- CsCu2Br3 (Cmcm): HSE06 theoretical band gap 3.08 eV [lab value: optical gap = 3.89 eV (powder, photoluminescence excitation peak at room temperature)]
- LiAuF4 (C2/m): HSE06 theoretical least direct gap 4.27 eV, theoretical band gap with spin-orbit coupling 4.14 eV
- La2MgGeO6 (Fm-3m): HSE06 theoretical least direct gap 4.72 eV
- Hg2SO4 (P2/c): r2SCAN+D4 net magnetic moment 0.00 μB per atom
- BaAgPb (P-6m2): r²SCAN density 7.70 g/cm³, energy above competing phases 35 meV/atom, cohesive energy 3.07 eV/atom, states at Fermi level 0.50 per eV per atom
- Li3Pd2Pt (P-3m1): r²SCAN resistivity at 300 K 4.0 μΩ cm
- TaO2(OCN) (Pc): rVV10 density 4.69 g/cm³
- Na3(N3)2F (P-3m1): HSE06 electronic permittivity 2.11, lowest optical vibration at Γ -18 cm⁻¹, highest vibration at Γ, with the longitudinal shift 2348 cm⁻¹
- RbB2F7 (Cm): r2SCAN+rVV10 (remark: without LO-TO splitting) highest zone-center phonon frequency 1260 cm⁻¹
- Cs2TeI6 (Fm-3m): r2SCAN+rVV10 density 4.81 g/cm³, energy above competing phases -81 meV/atom, cohesive energy 2.37 eV/atom [lab value: density = 4.7 g/cm³ (cubic)]
- pyrochlore Y2Ti2O7: r²SCAN net magnetic moment 0.00 μB per atom
- Ti3Ni16Ru4P6 (I4mm): r2SCAN, from the Fermi surface mean plasma frequency 1.38 eV
- RbBiF6 (R-3): r²SCAN static dielectric constant 5.4
- Sc2Mo3Sn4 (Immm): r²SCAN density 7.44 g/cm³, energy above competing phases 165 meV/atom, cohesive energy 4.37 eV/atom, states at Fermi level 0.75 per eV per atom
- Tl2WO4 (P-3m1): HSE06 formation energy -1.60 eV per atom [lab value: Tl2WO4 (phase not stated): formation enthalpy = -1159 kJ/mol, or -1.716 eV/atom (298 K)]
- Zr2N2Po (P63/mmc): r2SCAN+rVV10 volume 17.3 Å³ per atom
- RbP4O6Br (P6/mmm): r2SCAN+rVV10 volume 15.8 Å³ per atom
- CeReN3 (Pm-3m): r²SCAN density 10.15 g/cm³, cohesive energy 6.08 eV/atom, states at Fermi level 0.623 per eV per atom
- RbKPdTe2 (Imm2): r2SCAN+rVV10 volume 35.5 Å³ per atom
- SrY3Te4 (Pm-3m): r²SCAN net magnetic moment 0.00 μB per atom
- Y2SnCl2 (R-3m): HSE06 theoretical band gap 0.00 eV
- Zn2GeMo2O8 (P63cm): an independent-particle absorption spectrum (r2SCAN, shifted to HSE06's gap) birefringence at 589 nm 0.481, refractive index at 589 nm 2.52, theoretical height of the onset of absorption above the band gap 0.06 eV
- SrGaZrN3 (R3m): r2SCAN+rVV10 density 5.95 g/cm³, cohesive energy 5.47 eV/atom
- Na3ReO2N2 (Fmm2): an optimally tuned hybrid with spin-orbit coupling theoretical band gap 5.21 eV